Calculated properties

AlHg3La (No. 107), +1% isotropic strain within the (001) plane
functional: PBEsol
volume: 23.6 Å³ per atom

AsGaIn3P3 (No. 6), -0.75% isotropic strain within the (001) plane
functional: PBEsol
calculated smallest direct gap: 0.412 eV

C2Mo3N2Zr (No. 47)
functional: HSE06
calculated band gap: 0.00 eV

Al3CuRh2 (No. 123)
functional: PBEsol
bulk modulus: 181 GPa

AlGa2N2Sb (No. 156)
functional: SCAN
remark: doubtful: it includes the strain energy of another functional's geometry
formation energy: -0.49 eV per atom

lithium zinc arsenide (LiZnAs) (No. 129)
functional: N12
hole mass (harmonic mean over directions): 0.262 m_e
shear modulus (Hill average): 27.49 GPa
Young's modulus (Hill average): 69.34 GPa
elastic constant C11: 128.8 GPa
elastic constant C12: 3.92 GPa

BaBiNbO6 (No. 149)
functional: AM05
calculated smallest direct gap: 1.107 eV

CdCN2 (I-4m2)
functional: PET-OMat-S (machine-learned potential)
shear modulus (Hill average): 8.66 GPa
Young's modulus (Hill average): 24.73 GPa
elastic constant C11: 75.92 GPa
elastic constant C12: 19.43 GPa
elastic constant C13: 63.87 GPa
elastic constant C33: 170.6 GPa

Ir2LaNbTa (No. 119)
functional: r2SCAN
formation energy: -0.66 eV per atom

SSe2Zr3 (No. 155)
functional: PET-OMAD-S (machine-learned potential)
bulk modulus: 127 GPa

In3N7Sc4 (No. 160)
functional: r²SCAN+SOC
remark: doubtful: it includes the strain energy of another functional's geometry
formation energy: -1.20 eV per atom

CaIn2Mg6 (No. 123)
functional: PBEsol+U
volume: 24.6 Å³ per atom

Cd3GaIn2S3Sb3 (No. 8)
functional: r2SCAN
mean distance from Ga to its 4 nearest neighbours: 2.537 Å
mean distance from In to its 4 nearest neighbours: 2.707 Å

Fe3Mn2 (No. 69), pressure: 6 GPa
functional: PBEsol
density of states within about 0.2 eV of the Fermi level: 1.324 states/eV per atom
spin polarisation near the Fermi level: 43.35 %
largest spin moment on one atom: 2.184 μB

CuGdO2 (No. 194), -2% isotropic strain within the (0001) plane
functional: HSE06
volume: 15.7 Å³ per atom

Mg2Pb3Se2Te3 (No. 44)
functional: r2SCAN
remark: doubtful
electron effective mass: 1.05 electron masses

molybdenum hemicarbide (Mo2C) (No. 166)
functional: PBEsol
formation energy: -0.14 eV per atom
experiment: Mo2C (β, hexagonal, P63/mmc): formation enthalpy = -46 kJ/mol, or -0.159 eV/atom (298 K)

AgCd2Nb (No. 123)
functional: r²SCAN+SOC
density of states within about 0.2 eV of the Fermi level: 0.532 states/eV per atom
mean Fermi velocity: 5.559 10⁵ m/s

Si5CGe4 (R3m)
functional: LDA
remark: doubtful: it includes the strain energy of another functional's geometry
formation energy: 0.23 eV per atom

Br3CsK2 (No. 164)
functional: SevenNet-l3i5 (machine-learned potential)
shear modulus (Hill average): 5.60 GPa
Young's modulus (Hill average): 14.55 GPa
elastic constant C11: 18.70 GPa
elastic constant C12: 6.98 GPa
elastic constant C13: 9.88 GPa
elastic constant C33: 17.74 GPa

Au2GeS3 (Cc)
functional: HLE16
remark: doubtful
hole mass (harmonic mean over directions): 0.400 m_e

AsGeNi2Y (No. 107), at the lattice parameters of YNi2GeP
functional: LDA
density of states within about 0.2 eV of the Fermi level: 0.415 states/eV per atom

AgIn3As2Te2 (P-4m2)
functional: SCAN+rVV10
volume: 30.4 Å³ per atom

Bi2Se2Te (No. 12)
functional: r²SCAN+rVV10
calculated band gap: 0.56 eV
experiment: Bi2Se2Te (alloy, R-3m): band gap = 0.25 eV (ARPES at 10-80 K)

Cd2HgMgTe4 (No. 6), pressure: 6 GPa
functional: HSE06
calculated band gap: 1.60 eV

Br2CaH4S2 (No. 12)
functional: HSE06
lowest optical phonon at the zone centre (negative if imaginary): -260.1 cm⁻¹

AlSbTi (No. 129), at the lattice parameters of TiGaSb
functional: PBEsol
resistivity from phonons at 300 K (in the basal plane): 33.21 μΩ cm
resistivity from phonons at 300 K (along c): 63.07 μΩ cm
electron-phonon coupling constant λ: 0.687
electrons' mean free path at 300 K: 3.102 nm

AsIn5P3Sb (No. 160)
functional: PET-MAD-S 1.6 (machine-learned potential)
volume: 27.9 Å³ per atom

γ-H4IN
functional: LAK
calculated band gap: 4.24 eV

CaGeZn (No. 194)
functional: vdW-DF3-opt1
volume: 20.7 Å³ per atom

Sr2SI2 (P-3m1)
functional: DD-PBE0
calculated band gap: 4.81 eV

LaSrSb2As2 (Amm2)
functional: PBEsol
volume: 27.1 Å³ per atom